Crystal	Symmetry	Case	Functional	Remark	Result	observed
Al2PAs	R3m, no. 160	neutral P-on-As antisite defect, calculated in a cell of 52 atoms	PBE0@PBE	-	theoretical max. energy gap near EF 2.956 eV; theoretical energy gap between occupied and unoccupied states 2.956 eV	-
GaAlPSb	Cm, no. 8	with -1.5% equibiaxial strain parallel to (10-10) in the ordered crystal's frame	HSE06@PBE	-	theoretical max. energy gap near EF 0.813 eV; theoretical energy gap between occupied and unoccupied states 0.813 eV	-
2H-MoTe2	P63/mmc	neutral Te vacancy, 24-atom cell	HSE06	-	theoretical max. energy gap near EF 0.491 eV; theoretical energy gap between occupied and unoccupied states 0.491 eV	undoped MoTe2 (2H, P63/mmc): band gap 1.0 eV (bulk, indirect)
B1 magnesium sulfide	-	As substitutional on S, 1 out of 27	r²SCAN	-	theoretical max. energy gap near EF 2.571 eV; theoretical energy gap between occupied and unoccupied states 0.000 eV	-
MgCdS2	R-3m, no. 166	Ga substitutional on Cd, 1 out of 7	LDA	-	theoretical max. energy gap near EF 0.751 eV; theoretical energy gap between occupied and unoccupied states 0.000 eV	-
GaAlN2	P3m1, no. 156	-	PBE	-	theoretical max. energy gap near EF 2.880 eV; theoretical energy gap between occupied and unoccupied states 2.880 eV	-
Mg2SSe	C2/m	under -2.4% of biaxial strain in the (11-20) plane ({110} on the underlying cubic axes)	HSE06@PBE	-	theoretical max. energy gap near EF 2.802 eV; theoretical energy gap between occupied and unoccupied states 2.802 eV	-
BiSbTe3	-	two-dimensional (2D) nanosheet	HSE06	-	theoretical max. energy gap near EF 1.139 eV; theoretical energy gap between occupied and unoccupied states 1.139 eV	-
Ga4P3As	Pmm2, no. 25	Sn substitutional on Ga (next to 4 P), 6.25% Sn doping	LDA	-	theoretical max. energy gap near EF 1.065 eV; theoretical energy gap between occupied and unoccupied states 0.000 eV	GaP0.75As0.25 (alloy, F-43m): band gap 2.12 eV (300 K, indirect, single-crystal epitaxial film, optical measurement)
Al5P2As3	R3m, no. 160	Pb substitutional on Al (site 3 of 5), 1 out of 15	PBEsol	doubtful: it relaxed to a cell whose proportions differ from the given one's by over 8%	theoretical max. energy gap near EF 0.718 eV; theoretical energy gap between occupied and unoccupied states 0.000 eV	-
SiGe	P3m1, no. 156	-	vdW-DF-C09	-	theoretical max. energy gap near EF 0.277 eV; theoretical energy gap between occupied and unoccupied states 0.277 eV	Si0.5Ge0.5 (alloy, amorphous): optical gap 1.45 eV (film, hydrogenated a-Si,Ge:H, about 50 at.% Ge, glow discharge, Tauc plot)
spinel cadmium gallate	-	-	HSE06	-	theoretical max. energy gap near EF 3.413 eV; theoretical energy gap between occupied and unoccupied states 3.413 eV	band gap 3.5 eV (powder, diffuse reflectance)
Cd2MgZnS3Te	Pm	In substituting for Cd (next to 3 S and 1 Te), 1 in 8	r²SCAN	-	theoretical max. energy gap near EF 1.370 eV; theoretical energy gap between occupied and unoccupied states 0.000 eV	-
lanthanum yttrium oxide (LaYO3)	P-3m1, no. 164	Hf substitutional on La, 1 out of 6	PBE	-	theoretical max. energy gap near EF 3.644 eV; theoretical energy gap between occupied and unoccupied states 0.000 eV	-
SnSi5C6	P3m1, no. 156	-	LDA	-	theoretical max. energy gap near EF 0.872 eV; theoretical energy gap between occupied and unoccupied states 0.872 eV	-
SnGe3SSe3	R3m, no. 160	neutral Se vacancy (site 2 of 3), calculated in a cell of 32 atoms	r²SCAN	-	theoretical max. energy gap near EF 0.382 eV; theoretical energy gap between occupied and unoccupied states 0.000 eV	-
Bi2InSbTe6	-	two-dimensional (2D) nanosheet	LAK	-	theoretical max. energy gap near EF 0.539 eV; theoretical energy gap between occupied and unoccupied states 0.539 eV	-
Al7AsSb6	R3m, no. 160	-	r²SCAN	-	theoretical max. energy gap near EF 0.782 eV; theoretical energy gap between occupied and unoccupied states 0.782 eV	-
Ga2Al2SnO8	C2/m, no. 12	-	r2SCAN+D3(BJ)	-	theoretical max. energy gap near EF 3.792 eV; theoretical energy gap between occupied and unoccupied states 3.792 eV	-
nitratine (sodium nitrate)	R-3c, no. 167	Cl substitutional on O, 16.7% Cl doping	SCAN	-	theoretical max. energy gap near EF 1.931 eV; theoretical energy gap between occupied and unoccupied states 0.000 eV	-
silicon carbide (SiC)	P3m1, no. 156	N substitutional on C (site 4 of 5), 1 out of 20	revTPSS	-	theoretical max. energy gap near EF 1.237 eV; theoretical energy gap between occupied and unoccupied states 0.000 eV	undoped SiC (hexagonal, P63mc): band gap 2.86 eV (single crystal)
Cd2MgS3	P3m1, no. 156	neutral Mg vacancy, calculated in a cell of 24 atoms	r²SCAN	doubtful: the moment doesn't fit the electron count, so bands are partly filled on this k-mesh	theoretical max. energy gap near EF 1.987 eV; theoretical energy gap between occupied and unoccupied states 0.000 eV	-
selenium (Se)	P3121, no. 152	neutral O interstitial defect, calculated in a cell of 27 atoms	GLLB-SC	-	theoretical max. energy gap near EF 0.895 eV; theoretical energy gap between occupied and unoccupied states 0.895 eV	undoped Se (hexagonal, P3121): band gap 1.74 eV (300 K)
GeSi5N8	Pm	S substituting for N (site 1 of 8), 1 in 16	HSE06@PBE	-	theoretical max. energy gap near EF 1.784 eV; theoretical energy gap between occupied and unoccupied states 1.187 eV; net spin magnetisation per cell 1 Bohr magnetons; maximum spin magnetic moment on a single atom 0.193 Bohr magnetons	-
stishovite (silica)	-	-	PBE0@PBE	-	theoretical max. energy gap near EF 8.588 eV; theoretical energy gap between occupied and unoccupied states 8.588 eV	optical gap 8.75 eV (single crystal, 290 K, optical absorption threshold)
Y2Sc2In3N7	Imm2	C substituting for N (site 1 of 7), 14.3% C	HSE03	doubtful	theoretical max. energy gap near EF 0.736 eV; net spin magnetisation per cell 0.383 Bohr magnetons; maximum spin magnetic moment on a single atom 0.164 Bohr magnetons	-
CuAu-ordered GaAlAs2	P-4m2, no. 115	In substitutional on Ga, 1 out of 8	HSE06@PBE	-	theoretical max. energy gap near EF 1.707 eV; theoretical energy gap between occupied and unoccupied states 1.707 eV	-
ScAl2Ga3As6	P31m, no. 157	-	PBE+D3(BJ)-ATM	-	theoretical max. energy gap near EF 0.835 eV; theoretical energy gap between occupied and unoccupied states 0.835 eV	-
MgCdSe2	I-42d, no. 122	Bi substitutional on Se, 1 out of 16	PBE0	doubtful	theoretical max. energy gap near EF 1.106 eV; net spin magnetisation per cell 1 Bohr magnetons; maximum spin magnetic moment on a single atom 0.341 Bohr magnetons	-
rhombohedral K2Sn2O3	-	Sb substitutional on Sn, 1 out of 8	HSE06	doubtful	theoretical max. energy gap near EF 1.233 eV; net spin magnetisation per cell 1 Bohr magnetons	-
Cs2MnF6	Fm-3m	neutral F vacancy, 36-atom cell	PBEsol	-	theoretical max. energy gap near EF 0.995 eV; theoretical energy gap between occupied and unoccupied states 0.995 eV	-
zinc silicon nitride (ZnSiN2)	R-3m, no. 166	neutral Si-on-Zn antisite defect, calculated in a cell of 28 atoms	PBEsol	-	theoretical max. energy gap near EF 1.553 eV; theoretical energy gap between occupied and unoccupied states 0.751 eV	-